First-principles data

1. rhombohedral BiFeO₃, -1% (0001) biaxial strain: MACE-MPA-0 (machine-learned potential) V/N 13.0 A^3/atom [measured: unstrained BiFeO3 (R3c): volume 12.47 Å³/atom (295 K, diffraction)]
2. Nb₂Mo₃ (R-3m): PET-OMat-S (machine-learned potential) (remark: without LO-TO splitting) ω_max(Γ) 241 1/cm
3. InGaAl2Sb2As2 (Cm): M06-2X computed bandgap energy 3.45 eV
4. ordered Y₃HgAl₀.₅In₁.₅ (I4mm): PBEsol lowest zone-center optical phonon frequency (negative if imaginary) 39.95 1/cm
5. ordered MgVI₀.₅Br₃.₅ (Cm): PET-OMat-S+D3(BJ) (machine-learned potential) (remark: not the ground state) V/N 26.5 A^3/atom
6. Ti₂Se (P6₃/mmc), ε_biax = -3.6% in the (0001) plane, all other strains zero: PBEsol DOS within ~0.2 eV of EF 0.492 states/eV per atom, strain-induced change in total energy 37.99 meV atom⁻¹, average in-plane stress (σxx + σyy)/2 (tensile > 0) -10.90 GPa
7. LaCo₂NiCu₂ (Cccm): r2SCAN mass per unit volume 8.230 g/cm3, mean nearest-neighbour (NN) spacing 2.568 angstrom, a-axis lattice constant 5.000 angstrom, lattice constant b 8.671 angstrom, lattice parameter c 8.237 angstrom, average distance from Ni to its 8 nearest neighbors 2.507 angstrom
8. CuAgGa2S2Se2 (P1): HSE06 computed minimum direct energy gap 1.704 eV
9. Ta2WMoN4 (Amm2): HSE06 (remark: doubtful: it includes the strain energy of another functional's geometry) ΔEf -0.73 eV atom⁻¹
10. Cu₂ZnCl₄ (I-42m): r2SCAN Debye characteristic temperature from elastic data 196.2 K
11. Sr₂Fe₂OSe₂F₂ (I4/mmm): r2SCAN (remark: without LO-TO splitting) ω_max(Γ) 454 1/cm
12. NbNi₂ (P6/mmm), same cell size and shape as MoNi₂: BEEF-vdW DOS within ~0.2 eV of EF 1.217 states/eV per atom, average electron speed at the Fermi level 3.501 10⁵ m/s, largest single-site spin moment (m_max) 0.000 Bohr magnetons
13. TaAg₃ (P-6m2): PBEsol DOS within ~0.2 eV of EF 0.476 states/eV per atom, average electron speed at the Fermi level 6.368 10⁵ m/s, directionally averaged bare plasma frequency 6.050 eV, unscreened plasma energy in the basal plane 6.828 eV, Drude ħω_p (c-axis component) 4.069 eV, (ρλ)_avg over directions 10.86 10⁻¹⁶ Ω m²
14. AgInAt₄ (I-4): HSE06 computed bandgap energy 2.15 eV
15. Ti₂RhPtPb₂ (P-6m2): PBEsol (remark: without LO-TO splitting) ω_max(Γ) 216 1/cm
16. Mg₂Zr₂Cd (I4/mmm), same cell size and shape as Mg₂Zr₂Zn: PBEsol lowest zone-center optical phonon frequency (negative if imaginary) 108.3 1/cm